Q: What does HSE06 give for HP-clinoenstatite MgO3Si (at a pressure of 4 GPa) (remark: without LO-TO splitting)?
A: The top optical phonon is 1097 cm⁻¹.
In experiments on MgO3Si (R-3) at ambient pressure, the highest zone-centre phonon is 802 cm⁻¹ (powder, 293 K, Raman spectroscopy).

Q: What does r²SCAN+D3(BJ) give for TiSnPtS6 (R3) (at 4 GPa) (remark: without LO-TO splitting)?
A: The top optical phonon is 347 cm⁻¹.

Task: estimate the r2SCAN result for Co2CuNb (Fm-3m, cubic) (biaxial ε∥ = -0.75%, (001) plane) (remark: without LO-TO splitting).
Answer: top optical phonon 254 cm⁻¹

Task: estimate the optB86b-vdW result for CRu3Ti (Pm-3m, cubic) (remark: without LO-TO splitting).
Answer: top optical phonon 592 cm⁻¹

Task: estimate the r2SCAN result for CSiSn2 (P3m1, trigonal) (remark: without LO-TO splitting).
Answer: top optical phonon 804 cm⁻¹

Q: What does PBEsol give for Bi4HgIn4Se (R3m, rhombohedral) (remark: without LO-TO splitting)?
A: The top optical phonon is 189 cm⁻¹.

Task: estimate the PBEsol result for CuP2Si (I-42d, tetragonal) (remark: without LO-TO splitting).
Answer: top optical phonon 459 cm⁻¹

Q: What does GFN1-xTB (tight binding) give for MoSe8W3 (P-6m2, hexagonal) (remark: doubtful: it relaxed to a cell whose proportions differ from the given one's by over 8%; without LO-TO splitting)?
A: The top optical phonon is 309 cm⁻¹.

Task: estimate the r2SCAN result for CuYIn (P63/mmc) (remark: without LO-TO splitting).
Answer: top optical phonon 191 cm⁻¹

Q: What does HISS give for α-SSn (biaxial ε∥ = +1.5%, (001) plane) (remark: without LO-TO splitting)?
A: The top optical phonon is 311 cm⁻¹.

Task: estimate the PET-OMAD-S (machine-learned potential) result for RuSn2 (I4/mcm) (+1% biaxial strain in the (110) plane) (remark: without LO-TO splitting).
Answer: top optical phonon 227 cm⁻¹

Q: What does CHGNet 0.3.0 (machine-learned potential) give for A15 PtV3 (+2.4% equibiaxial strain in (001), other strain components zero) (remark: without LO-TO splitting)?
A: The top optical phonon is 196 cm⁻¹.

Q: What does r2SCAN give for Al2BOs2Y (P4/mmm, tetragonal) (remark: without LO-TO splitting)?
A: The top optical phonon is 653 cm⁻¹.

Task: estimate the r2SCAN result for 15R-ZnS (R3m) (-3% uniaxial strain along [1-100]) (remark: without LO-TO splitting).
Answer: top optical phonon 345 cm⁻¹
In experiments on unstrained ZnS (F-43m), the highest zone-centre phonon is 277 cm⁻¹ (Raman scattering at room temperature).

Q: What does BEEF-vdW give for MgSc2CSb (P4/mmm) (remark: without LO-TO splitting)?
A: The top optical phonon is 577 cm⁻¹.

Q: What does HSE06 give for BrMgS2Sb (C2/m, monoclinic) (remark: without LO-TO splitting)?
A: The top optical phonon is 352 cm⁻¹.

Task: estimate the MACE-MPA-0 (machine-learned potential) result for Al2CuPtTi2 (P-6m2, hexagonal) (remark: without LO-TO splitting).
Answer: top optical phonon 347 cm⁻¹

Task: estimate the PET-OMat-S (machine-learned potential) result for Ba2Rh2Zn (R-3m, rhombohedral) (-2.4% equibiaxial strain in (0001), other strain components zero) (remark: without LO-TO splitting).
Answer: top optical phonon 228 cm⁻¹

Task: estimate the LDA result for AgF6Na (R-3m, rhombohedral) (at a pressure of 1.5 GPa) (remark: without LO-TO splitting).
Answer: top optical phonon 636 cm⁻¹

Q: What does PBEsol give for Zr2TiNb6 (Fmmm) (remark: without LO-TO splitting)?
A: The top optical phonon is 189 cm⁻¹.

Q: What does LDA give for B2 CuPd (remark: without LO-TO splitting)?
A: The top optical phonon is 229 cm⁻¹.

Q: What does BEEF-vdW give for Ag3PS4 (I-42m) (remark: without LO-TO splitting)?
A: The top optical phonon is 464 cm⁻¹.

Q: What does optB88-vdW give for InSn (P4/mmm, tetragonal) (at a pressure of 3 GPa) (remark: without LO-TO splitting)?
A: The top optical phonon is 97 cm⁻¹.

Task: estimate the HSE06 result for BaZn (Pm-3m, cubic) (remark: without LO-TO splitting).
Answer: top optical phonon 98 cm⁻¹